Simulation summary

Co1 Si1 V1 (space group F-43m) by DFT-PBEsol => theoretical smallest direct gap 1.035 eV
brookite TiO2 (space group Pbca), +3% uniaxial strain along [010], other dimensions held by GFN1-xTB (tight binding) => theoretical smallest direct gap 2.091 eV [experiment: unstrained TiO2 (brookite, Pbca): band gap 3.2 eV (approximate)]
ordered Sn0.5Si0.5O2 (space group Cmmm), (010) in-plane biaxial strain of +2.4% by HSEsol => theoretical smallest direct gap 3.317 eV
Pt1 S2 Se2 Sn1, atomically thin sheet by HSE03 => theoretical smallest direct gap 2.137 eV
Ba4 In1 Nb1 O8 (space group C2/m), under an applied pressure of 12 GPa by GLLB-SC => theoretical smallest direct gap 4.594 eV
Ba2ZrTiO6 (space group P4/mmm), at 4 GPa by PBE+U => theoretical smallest direct gap 2.516 eV
Br1 Ge2 I1 P2 Sn2, atomically thin sheet by HSE06+D3(BJ) => theoretical smallest direct gap 1.440 eV
Ba2SrTi3O9 (space group Pmm2), +2% uniaxial strain along [010], other dimensions held by DFT-r2SCAN => theoretical smallest direct gap 2.672 eV
In1 Na1 O8 Re2 (space group I-4) by AM05 => theoretical smallest direct gap 1.952 eV
S2 Se1 Zn3 (space group C222), ε_[010] = -2.4%, uniaxial by HSE06@PBE => theoretical smallest direct gap 2.040 eV
rhombohedral barium metatitanate by PBE0 (remark: doubtful: the step to a band edge, which was taken from another method's bands, may not hold here) => theoretical smallest direct gap 4.839 eV [experiment: BaTiO3 (P4mm): smallest direct gap 3.05 eV (298 K, optical absorption)]
S (elemental sulfur) (space group P3121) by DFT-PBEsol => theoretical smallest direct gap 2.511 eV
Ge3 Hf3 N8 (space group R3) by GLLB-SC => theoretical smallest direct gap 2.743 eV
Al1 As6 Ga6 In1 P2 (space group Cm), +1.5% [100]/[010] shear strain by HSE06@PBE => theoretical smallest direct gap 1.439 eV
K1 Li1 N2 Sn1 (space group P-4m2) by GW (G0W0 from PBEsol) => theoretical smallest direct gap 1.434 eV
Li1 O1 Rb1 S1 (space group P3m1) by GW (G0W0 from PBEsol) => theoretical smallest direct gap 2.758 eV
Bi4Se3Te3 (space group Pm) by DFT-PBEsol => theoretical smallest direct gap 0.700 eV
Zn7GeO8 (space group Cm) by PW91 (remark: doubtful: the gap is so narrow that the bands may be crossed or inverted) => theoretical smallest direct gap 0.951 eV
CaLaScO4 (space group I4mm) by DFT-HSE06 => theoretical smallest direct gap 3.963 eV
C1 Ca1 F1 K1 O3 (space group P-6m2) by GW (G0W0 from PBE) => theoretical smallest direct gap 6.972 eV
ordered In0.5Ga0.5Se (space group P3m1) by PBEsol+D3(BJ) => theoretical smallest direct gap 0.430 eV
Bi1 Ge1 Sb1 Te4 (space group R3m), (0001) in-plane biaxial strain of -1% by DFT-HSE06 => theoretical smallest direct gap 0.441 eV [experiment: unstrained Bi1 Ge1 Sb1 Te4 (trigonal, R-3m): band gap 0.2 eV]
ordered Mg0.75Zn0.25O (space group Cmmm) by WC => theoretical smallest direct gap 3.381 eV
HfO2 (space group P42/nmc) by HSEsol => theoretical smallest direct gap 6.310 eV [experiment: HfO2 (monoclinic, P21/c): smallest direct gap 5.61 eV (powder, 300 K, diffuse reflectance)]